According to GGA-PBEsol, HfRh3 (Pm-3m) has a V/N of 14.7 Å3/atom. Experiment gives it a volume of 14.96 Å³/atom (diffraction). At the GGA-PBE level, ZrHf3O8 (I-42m) (-1% biaxial strain in the (001) plane) shows an ε⊥ (normal to the (001) plane) of 0.443 %. According to GGA-PBEsol, AlGaP2 (P-4m2) (on the lattice of GaAlAs2) has a C33 of 93.66 GPa and a C44 of 53.54 GPa. At the GGA-PBE level, Ga5P3As2 (R3m) shows a lowest q = 0 optical phonon frequency ν_opt (minus sign if imaginary) of 47.39 cm⁻¹. At the r²SCAN level, C14 Laves phase Fe2Ti (P63/mmc) (remark: doubtful) shows a total magnetic moment per atom of 1.05 μB per atom. At the r²SCAN level, Pb4HgPd (I422) (-1% uniaxial strain along [001]) shows a V/N of 26.4 Å3/atom. At the GGA-PBEsol level, Nb2TaAsO10 (Pm) (-1% uniaxial strain along [010]) shows a V/N of 13.2 Å3/atom. At the r²SCAN level, an isolated sheet of Sn4SSe7 (remark: doubtful) shows a CBM depth below vacuum of 5.36 eV. According to GGA-PBEsol, CoRh2O4 (Fd-3m) has a formation energy per atom of -0.74 eV atom⁻¹. According to PBE+D3(BJ), AlGa2LuO6 (Cm) (remark: doubtful: it includes the strain energy of another functional's geometry) has a formation energy per atom of -2.60 eV atom⁻¹. According to GGA-PBE, O3-ScNaO2 (+4.5% biaxial strain in the (0001) plane) has a ΔE vs. the undeformed cell of 42.34 meV atom⁻¹ and an average in-plane stress (σxx + σyy)/2 (tensile > 0) of 11.90 GPa. According to r²SCAN, Zn4CI4 (I4/mmm) (remark: doubtful) has a DOS near EF (about ±0.2 eV) of 0.252 states/eV per atom.